r²SCAN run on CdZnAs4 (F222) (remark: without LO-TO splitting) finished: highest optical phonon frequency at Γ = 261 cm-1
PBE run on zinc-blende AlP finished: average electron effective mass = 0.32 m_0
optB88-vdW run on GaAlPSb (Pmm2) finished: Hill shear modulus = 37.28 GPa, Hill-averaged Young's modulus = 92.52 GPa, Poisson's ratio (Hill) = 0.241, empirical Vickers hardness estimate = 5.629 GPa, polycrystalline longitudinal elastic wave velocity vl = 5.167 km s⁻¹
PBE+D3(BJ) run on PtS2 (P-3m1), +2% biaxial strain in (0001), no Poisson relaxation finished: strain energy = 12.02 meV per atom, mean in-plane stress σ∥ (positive = tensile) = 5.464 GPa
PBEsol run on CsAuSe (Cmcm), (001) in-plane biaxial strain of +1.5% finished: hole effective mass mh* harmonically averaged over directions = 0.782 m_0, strain energy = 1.157 meV per atom, mean in-plane stress σ∥ (positive = tensile) = 0.355 GPa
GLLB-SC run on MgCd5S6 (P31m), uniaxially strained by +2% along [0001] finished: average electron effective mass = 0.20 m_0
LDA run on Ga2Al3P5 (R3m) finished: formation enthalpy = -0.53 eV/atom
PBEsol run on zinc-blende GaAs (F-43m), +2% biaxial strain in the (110) plane finished: density = 5.141 g cm⁻³, mean nearest-neighbor separation = 2.464 Å, shortest Ga nearest-neighbour distance = 2.464 Å, d_max from Ga to its first coordination shell = 2.488 Å, (110) out-of-plane strain = -0.984 % [lab value: unstrained GaAs (zincblende, F-43m): density 5.316 g/cm³ (300 K)]
LDA run on fcc Ti finished: average volume per atom = 16.1 Å3/atom [lab value: Ti (P63/mmc): volume 17.66 Å³/atom (diffraction)]
r²SCAN run on CoTiNiAl (Pmmm) finished: average DOS within approximately ±0.2 eV of the Fermi level = 0.743 states/eV per atom, average band velocity magnitude at EF = 3.432 10⁵ m/s
PET-OMAD-S (machine-learned potential) run on Sc4InYN6 (Cm) finished: bulk modulus B0 = 186 GPa
r2SCAN+SOC run on PtHgSb3 (I4mm) finished: average DOS within approximately ±0.2 eV of the Fermi level = 0.513 states/eV per atom
PET-OMat-S (machine-learned potential) run on Fe2RuNi2 (I4mm) finished: second-order elastic constant C44 = 124.6 GPa, Poisson's ratio (Hill) = 0.299, polycrystalline longitudinal elastic wave velocity vl = 5.553 km s⁻¹, polycrystalline transverse sound velocity = 2.972 km s⁻¹, θD from elastic constants = 434.3 K
PBE run on Mg2AsBr (R3m), at 8 GPa finished: ΔV/V0 = -20.48 %
HSE06@PBE run on WSSe (R3m) finished: calculated band-gap energy = 1.27 eV [lab value: WSSe (R3m): optical gap 1.77 eV (film, 1 layer, 295 K, micro-photoluminescence peak)]
revPBE run on TiVO4 (Pmn21) finished: calculated band-gap energy = 0.00 eV
PBE run on rhombohedral BaTiO3, uniaxially strained by +1% along [0001] finished: average high-frequency dielectric constant = 5.424, mean long-wavelength refractive index = 2.329, double refraction (ne − no) = -0.152 [lab value: unstrained BaTiO3 (P4mm): electronic permittivity 5.8 (square of refractive index), refractive index 2.39 (single crystal, wavelength not explicitly stated), size of the birefringence 0.056 (single crystal, at 546 nm, 298 K)]
PBEsol run on LaSc3B4O12 (R32), fixed LaFe3B4O12 cell finished: hole effective mass mh* harmonically averaged over directions = 1.345 m_0
PBEsol run on B2PN, sheet, +1.5% biaxial strain in its plane finished: ionization potential = 5.05 eV
PBE run on ZrSi2N4 (Pm) finished: mean distance d_avg of the 4 nearest atoms from the Zr site = 2.029 Å
MACE-MPA-0 (machine-learned potential) run on Ti3NiSi8 (Pm-3m) finished: lowest optical phonon frequency at Γ (imaginary shown as negative) = -120.8 cm-1
r²SCAN run on Nb2CN (Pm), (100) in-plane biaxial strain of -2% finished: average volume per atom = 10.8 Å3/atom
HSE06@PBE run on cubic LaAlO3, +2% biaxial strain in (001), no Poisson relaxation finished: calculated lowest direct bandgap = 5.128 eV [lab value: unstrained LaAlO3 (perovskite, R-3c): band gap 5.6 eV]
PBEsol run on CoNi3Ge2Si2 (Pmm2), uniaxially strained by -2.4% along [010] finished: average volume per atom = 11.9 Å3/atom